First-principles data

Within r²SCAN+U, orthorhombic FeO (Immm) (remark: the magnetic order is undecided) is found to have a highest magnetic moment on any atom of 3.45 μ_B and a magnetic polarization J of 0.00 T. Experimentally, FeO (Fm-3m) has an ordered moment of 4.03 μB (for Fe, for the composition Fe₀.₉₉O, at 8 K, by neutron diffraction, on a powder). rhombohedral Be2(BO3)F (R32) was studied in r2SCAN, where its shear modulus μ equals 56 GPa and its modulus of elasticity equals 147 GPa. Within r²SCAN0, cubic Lu2MgTe4 (Fd-3m) is found to have a net spin moment of 0.00 Bohr magnetons per atom. Within r2SCAN, YHgIn (P63mc) is found to have a formation enthalpy of -0.61 eV/atom. chalcopyrite BeSiAs2 was studied in r²SCAN0, where its formation enthalpy equals -0.34 eV/atom. Within HSE06, Ca2ZnO3 (Cmc21) is found to have a theoretical band gap of 4.08 eV. the monoclinic BaAuO2 (021) surface (C2/m) was studied in r2SCAN, where its specific surface energy equals 0.63 J m⁻². monoclinic Cd3Ga2Te6 (C2) was studied in r2SCAN, where its shear modulus μ equals 15 GPa and its modulus of elasticity equals 38 GPa.